Calculated properties

In experiments on SrAu (P21/m), the volume is 29.10 Å³/atom (diffraction).
Q: What does r²SCAN give for the Sr-Au compound SrAu (space group R-3m, No. 166)?
A: The volume is 36.2 Å³/atom.

Task: estimate the PBEsol+DMFT result for the strontium copper oxide SrCuO2 (space group P4/mmm, No. 123) (at the lattice parameters of SrAgO2).
Answer: largest paramagnetic-state d-shell local moment at long times 0.040 μB, highest instantaneous on-site magnetic moment of the d electrons 0.541 μB and QP mass enhancement 1.040

Q: What does HSE give for NiPt5Cu4Ga2 (space group C2/m) (at 4 GPa)?
A: The volume is 13.2 Å³/atom.

Q: What does GGA-PBEsol give for Fr2RbBiH5F (space group I4mm, No. 107)?
A: The E_form is -0.43 eV per atom.

Q: What does r²SCAN give for K2InBiCl6 (space group R3)?
A: The wavenumber of the lowest-lying optical phonon at the Brillouin zone centre (negative if imaginary) is 47.45 1/cm, the mean high-frequency relative permittivity is 3.389 and the long-wavelength refractive index n∞ averaged over polarisation directions is 1.841.

Task: estimate the BEEF-vdW result for the Ta-Zr-Cr-Ru compound TaZrCrRu (space group P4mm, No. 99).
Answer: E_form -0.26 eV per atom

Q: What does BLYP give for the Co-Pt-Ni compound Co4PtNi (space group P6/mmm, No. 191) (at 12 GPa)?
A: The magnetic moment is 1.30 Bohr magnetons per atom.

Task: estimate the r²SCAN result for PbGeSi4 (space group Imm2).
Answer: Hill shear modulus 51.03 GPa, VRH Young's modulus 124.6 GPa, ν (Hill average) 0.220, longitudinal wave velocity of the polycrystalline aggregate 5.528 km s⁻¹ and polycrystalline transverse sound velocity 3.310 km s⁻¹

Experimentally, CsVI3 (P63/mmc) has an ordered moment of 1.64 μB (CsNiCl3 type, for V, neutron diffraction).
Q: What does HSE give for the cesium vanadium iodide CsVI3 (space group P6_3/mmc, No. 194) (remark: not the ground state)?
A: The largest local magnetic moment (spin contribution) is 2.817 μB.

Q: What does HISS give for ZrAl2 (zirconium dialuminide) (space group P6/mmm, No. 191) (remark: doubtful)?
A: The average vF is 8.042 10⁵ m/s.

Task: estimate the GGA-PBEsol result for Rb2K2AuICl2 (space group P2/m, No. 10).
Answer: Hill shear modulus 6.95 GPa, VRH Young's modulus 17.91 GPa, highest zone-center phonon frequency of the computed cell 134.7 1/cm, energy of mixing ΔE_mix (reference states: Rb4AuICl2 and K4AuICl2, both in space group P2/m) 8.853 meV per atom, ν (Hill average) 0.288 and longitudinal wave velocity of the polycrystalline aggregate 2.560 km s⁻¹

Task: estimate the r²SCAN+D3(BJ)-ATM result for the zirconium niobium aluminum carbide ZrNbAlC (space group P-3m1, No. 164).
Answer: volume 15.8 Å³/atom